1. Al3Ga2La3O14Sn (P321): SCAN calculated bandgap 4.37 eV
2. BiLaY (I4/mmm): DFT (PBEsol) calculated bandgap 0.00 eV
3. Y4AlZn5 (Amm2): HSE06 hybrid DFT calculated bandgap 0.00 eV
4. S3Sc2 (C2/c), (010) surface, slab thickness = 21.7 Å: N12 calculated bandgap 1.25 eV [experimental value: bulk S3Sc2 (Fddd): band gap 2.8 eV]
5. Pb2STe (C2/m), (001) surface, 21.5 Å film: HSE06 hybrid DFT calculated bandgap 0.94 eV
6. Au3InSc4 (R-3m), (11-20) surface, slab thickness = 9.6 Å: r2SCAN meta-GGA calculated bandgap 0.00 eV
7. Fe4Sn6Y (I-42m), (001) surface, slab thickness = 9.4 Å: HSE06 hybrid DFT calculated bandgap 0.00 eV
8. Mg4Rh2PtAu (R-3m), (10-10) surface, 5.1 Å film: HSE06 hybrid DFT calculated bandgap 0.00 eV
9. AsAuSr (P-6m2), (11-20) surface, slab thickness = 4.4 Å: HSE06 hybrid DFT calculated bandgap 0.98 eV
10. Si4Ti2V3 (P21/c), (010) surface, slab thickness = 6.4 Å: r2SCAN meta-GGA calculated bandgap 0.00 eV
11. K4NiPdTe4 (C2/m): r2SCAN meta-GGA calculated bandgap 0.61 eV
12. NaCl-type BiPu, (110) surface, slab thickness = 8.9 Å: DFT (PBEsol) (remark: not the ground state) calculated bandgap 0.00 eV
13. Hf5NiRu4 (P4/mmm): HSE06 hybrid DFT calculated bandgap 0.00 eV
14. BrCaO (C2/m), 2D form, number of layers: 1: HSE06+D3 calculated bandgap 4.83 eV
15. HfMn3Ta2 (P4/mmm), (110) surface, slab thickness = 6.5 Å: r²SCAN+rVV10 calculated bandgap 0.00 eV
16. GeSnS2Te2 (C2/m): vdW-DF-C09 calculated bandgap 0.00 eV
17. VCr5 (Cmmm), (010) surface, 12.0 Å film: HSE06 hybrid DFT calculated bandgap 0.00 eV
18. RuSc2Zn2 (I4/mmm), (101) surface, slab thickness = 6.3 Å: HSE12s calculated bandgap 0.00 eV
19. CrFe3Sb4 (P-3m1), (10-10) surface, slab thickness = 3.4 Å: DFT (PBEsol) calculated bandgap 0.00 eV
20. Al2In2SbTe3 (Imm2): v2-sregTM calculated bandgap 0.00 eV
21. CaGa2La2Ni4 (C2/m), (001) surface, slab thickness = 8.0 Å: r2SCAN meta-GGA calculated bandgap 0.00 eV
22. Ni2Si (P-62m): HSEsol (remark: doubtful: it relaxed to a cell whose proportions differ from the given one's by over 8%) calculated bandgap 0.00 eV [experimental value: Ni2Si (Pnma): band gap 0 eV (metallic, no gap)]
23. PrRh2Si2 (I4/mmm): HSE12s calculated bandgap 0.00 eV [experimental value: band gap 0 eV (ThCr2Si2-type body-centred tetragonal, metallic, no gap)]
24. CoMo2NiSi2 (R3m), (11-20) surface, slab thickness = 7.7 Å: r2SCAN meta-GGA calculated bandgap 0.00 eV